| formula | symmetry | system | functional | result | measured |
|---|---|---|---|---|---|
| GaAl2N3 | Cm | Cm ordering, 39% unlike pairs | PET-OMAD-S (machine-learned potential) | volume 10.8 Å³ per atom | - |
| HfCo6Ge4Si2 | P-6m2 | -2% (11-20) biaxial strain | GGA-PBEsol | volume 12.0 Å³ per atom | - |
| Au | Fm-3m | +1.6% biaxial strain in the (001) plane, other dimensions held | LDA | density of states within about 0.2 eV of the Fermi level 0.288 states/eV per atom; mean Fermi velocity 13.27 10⁵ m/s; energy relative to the unstrained cell 9.651 meV/atom; mean in-plane stress, positive in tension 5.569 GPa | - |
| Cr3Si-type Nb3Sb | - | (001) biaxial strain, ε∥ = -3.6%, ε⊥ = 0 | AM05 | energy relative to the unstrained cell 76.18 meV/atom; mean in-plane stress, positive in tension -20.41 GPa | - |
| tetragonal BaTiO3 | P4mm | +2% (001) biaxial strain | CHGNet 0.3.0+D3(BJ) (machine-learned potential) | volume 13.3 Å³ per atom | unstrained BaTiO3 (P4mm): volume = 12.86 Å³/atom (diffraction) |
| Ba2ZrHfO6 | Fm-3m | - | MACE-MPA-0 (machine-learned potential) | longitudinal speed of sound in a polycrystal 6.266 km/s; transverse speed of sound in a polycrystal 3.601 km/s; elastic Debye temperature 481.2 K | - |
| zinc-blende ZnSe | - | - | PET-OMAD-S (machine-learned potential) | shear modulus (Hill average) 27.82 GPa; Young's modulus (Hill average) 72.65 GPa; elastic constant C11 85.02 GPa; elastic constant C12 51.00 GPa; elastic constant C44 38.69 GPa | shear modulus = 29.1 GPa, Young's modulus = 71 GPa (298 K, Irtran 4), C11 = 81 GPa (298 K), C12 = 49.8 GPa (298 K), C44 = 39.6 GPa (single crystal, 298 K) |
| Hf2NbCN2 | Imm2 | - | PET-MAD-S 1.6 (machine-learned potential) | lowest optical phonon at the zone centre (negative if imaginary) 118.0 cm⁻¹ | - |